DFT results

With r²SCAN, we obtain for ZrNiGa (P-62m) a volume of 15.5 Å³ per atom.
In the lab, EuMg2Sb2 (P-3m1) shows a volume of 29.49 Å³/atom (diffraction). Calculations on EuMg2Sb2 (P-3m1) with r2SCAN+rVV10 yield a volume of 29.1 Å³ per atom.
Calculations on a +1.5% strained surface of H3CO–Si(O)(O)–CH2–Si–Cl dimers with VASP (PBE, half hole) yield a O 1s shift of 0.49 eV and a Si 2p shift of the left atom of 3.13 eV.
Calculations on the (001) facet of CsPt2Zn (Cmmm) (terminated at a different atomic plane) with GGA-PBE yield a surface energy of 0.46 J/m².
Calculations on 4H-SiC grown at T = 2200 °C with anion share 1 and doped with Ga to 10^19.5 cm^-3 with our DFT code (r2SCAN) yield a log10 of the holes per cm³ of 18.56, a log10 of the compensating charge per cm³ of 14.52 and a supersaturation of -0.537 eV.
Calculations on Pd(100) exposed to Au at a flux of 0.02 ML/s at 300 K with VASP (PBE) yield a terrace barrier of 0.601 eV, a descent barrier of 0.497 eV, a log10 of the islands per cm² of 12.80, a seed left bare at 1 ML of 3.91 % and an atoms swapped into the seed of 0.0 %.
Calculations on RhBO3 (R-3c) with HSE yield a computed least direct gap of 3.23 eV.
Calculations on fourfold vacancy beside Y in polar HfO2 at Δμ(O) = −4.5 eV with VASP (PBEsol, Makov-Payne) yield a relaxation energy of the first electron of 1.15 eV and an optical depth of the first electron of 2.83 eV.
With our DFT code (r2SCAN), we obtain for ZnTe–CdTe alloy (10% CdTe) doped with P to 10^19.3 cm⁻³, grown at 1000 °C, anion share 0.42 and a hydrogen partial pressure of 10^0 bar, with a post-growth anneal at 400 °C a log10 of the holes per cm³ of 19.30, an acceptor level of 0.0452 eV, a log10 of the compensating charge per cm³ of 13.48 and a supersaturation of -0.481 eV.
Calculations on the (20-1) surface of CsN3 (C2/m) with r2SCAN+rVV10 yield a surface energy of 0.32 J/m².
Calculations on NbCo2B (Cmcm) with r²SCAN yield a density of 8.43 g/cm³, an energy above competing phases of 45 meV/atom, a cohesive energy of 5.90 eV/atom and a states at Fermi level of 0.36 per eV per atom.
With Tsu-Esaki tunnelling with the PBEsol/HSE06 barrier and PBEsol band mass, we obtain for the WC gate on 2.3 nm HfO2 with a 0.7 nm SiO2 interfacial layer and 3 N in the oxygen plane a log10 of the gate leakage of -5.30 A/cm².